Computed values

compound & symmetry & case & functional & result & lab value \\
\hline
Cu2ZnGeTe4 & I-42m & Cd substituting for Cu, 1 in 8 & r2SCAN meta-GGA & lattice constant a 6.095 Å; lattice constant c 12.06 Å; mean distance from the doped site to its 4 nearest neighbours 2.793 Å; change in volume per atom 2.891 % & - \\
Ir1 O4 Pt1 & P4̄2₁m, #113 & (100) slab, 9.1 Å thick film & DFT (PBE) & density of states within about 0.2 eV of the Fermi level 0.609 states/eV per atom & - \\
Bi1 Na1 S2 & R3̄m, #166 & (112̄0) slab, 6.0 Å thick film & HSE06@PBE & calculated band gap 1.01 eV & Bi1 Na1 S2 (alloy, Fm-3m): band gap 1.4 eV (nanostructure, optical absorption) \\
Bi1 Ge1 Sb1 Se4 & - & 2D sheet & vdW-DF2 & calculated gap between filled and empty levels 0.051 eV & - \\
Cl2 Cu1 Na1 & P3m1, #156 & (112̄0) slab, 8.1 Å thick film & r2SCAN+D3(BJ) & calculated smallest direct gap 2.438 eV & - \\
C1 N1 Ti1 V1 & R3m, #160 & (112̄0) slab, 4.4 Å thick film & DFT (PBEsol) & mean distance to the nearest neighbour 1.988 Å; distance between the film's outermost nuclei 3.061 Å; shortest distance between two atoms 1.929 Å & - \\
Br4 Cl4 Hf1 Zr1 & P2, #3 & - & PBE+D3(BJ) & energy of formation -1.79 eV per atom & - \\
Au6 Hf1 In6 Zr3 & I4̄2m, #121 & - & PET-MAD-S 1.6 (machine-learned potential) & energy of formation -0.36 eV per atom & - \\
O8 Sn3 Ti1 & R3̄, #148 & - & HSE03 & calculated band gap 2.99 eV & - \\
Al1 N2 Sc1 & Cm, #8 & substitutional Sr on the Sc site (site 2 of 3), x_Sr = 16.7% & MS2 & net spin moment of the cell 1 μB; largest spin moment on one atom 0.483 μB & - \\
Al1 As3 Ni4 & P6̄m2, #187 & substitutional Ge on the Al site, substituted fraction x = 1/4 & DFT (PBEsol) & substitution energy 0.08 eV & - \\
Mo2S3Se & C2/m & sheet, 1 layer & HSE06@PBE & calculated band gap 2.23 eV & Mo2S3Se (alloy, P63/mmc): optical gap 1.79 eV (1 layer, photoluminescence) \\